| Formula | Space group | System | Theory | Remark | Bulk modulus B_0 [GPa] | measured |
|---|---|---|---|---|---|---|
| HfNbO4 | P-4m2 | - | PET-OMat-S (machine-learned potential) | - | 160 | - |
| HfCu3 | P63/mmc | - | PET-OMat-S (machine-learned potential) | - | 129 | - |
| In3GaNAs3 | Pmm2 | - | PBEsol | - | 71 | - |
| SnGe | P63mc | - | SevenNet-0 (machine-learned potential) | - | 41 | - |
| rocksalt YBi | - | - | RPBE | - | 51 | - |
| TiSiO4 | F-43m | on the lattice of ZrSiO4 | PBEsol | - | 66 | - |
| 2H delafossite CuGaO2 | - | - | LDA | doubtful | 185 | CuGaO2 (delafossite, R-3m): bulk modulus 202 GPa (powder) |
| In2GaAlP4 | P-4m2 | using the In2GaAlAs4 cell parameters | PET-OMat-S+D3(BJ) (machine-learned potential) | - | 41 | - |
| PtGaAl | R-3m | - | PET-OMat-S (machine-learned potential) | - | 110 | - |
| Cu3In2ScO6 | P-3m1 | - | PBEsol+U | - | 133 | - |
| TiNbAl2 | Pmmm | - | PET-OMat-S (machine-learned potential) | - | 126 | - |
| cubic Ti2C | - | - | GFN1-xTB (tight binding) | - | 208 | - |
| NbMo7N8 | P3m1 | - | MACE-MPA-0 (machine-learned potential) | - | 366 | - |
| Cs2HfCl6 | Fm-3m | - | PBE | - | 8 | - |
| Hf3Nb2O10 | I4/mmm | - | MACE-MPA-0 (machine-learned potential) | - | 270 | - |
| HfSnTi2O8 | P2 | - | MACE-MPA-0 (machine-learned potential) | - | 165 | - |
| PrAlO2S | P4/mmm | - | PET-OMat-S (machine-learned potential) | - | 140 | - |
| GeNb3C3Sn | Pm | - | PET-MAD-S 1.6 (machine-learned potential) | - | 103 | - |
| ordered Hf0.5Zr0.5Cl4 | P2 | - | PET-OMat-S+D3(BJ) (machine-learned potential) | - | 11 | - |
| rocksalt NbN | - | - | PET-OMat-S (machine-learned potential) | - | 269 | bulk modulus 292 GPa (single crystal, from measured single-crystal elastic constants) |
| Rb2NaCrF6 | Fm-3m | - | PBE | - | 40 | - |
| zinc-blende MgSe | F-43m | on the lattice of AgSe | PBEsol | - | 58 | MgSe (Fm-3m): bulk modulus 62.8 GPa (powder, energy-dispersive X-ray diffraction under pressure) |
| KNaSe | P4/nmm | - | r2SCAN | - | 21 | - |
| FeMnB2 | I-4m2 | - | MACE-MPA-0 (machine-learned potential) | - | 251 | - |
| LaHg3 | Pm-3m | - | PBEsol | - | 60 | - |
| ZrVSi2 | Pmc21 | - | PET-MAD-S 1.6 (machine-learned potential) | - | 151 | - |
| w-BN | P63mc | - | revPBE+D3(BJ) | - | 385 | bulk modulus 400 GPa (wurtzite, 300 K) |
| SnSSe | P-3m1 | - | LDA | - | 40 | - |
| ordered SnBr0.5I1.5 | P3m1 | - | PBE+D3(BJ) | - | 14 | - |
| ordered ZnS0.2Te0.8 | R3m | - | PET-MAD-S 1.6 (machine-learned potential) | - | 51 | - |
| InAl2P2As | P3m1 | - | GFN1-xTB (tight binding) | - | 66 | - |
| HfNbGe4 | F222 | - | PET-MAD-S 1.6 (machine-learned potential) | - | 124 | - |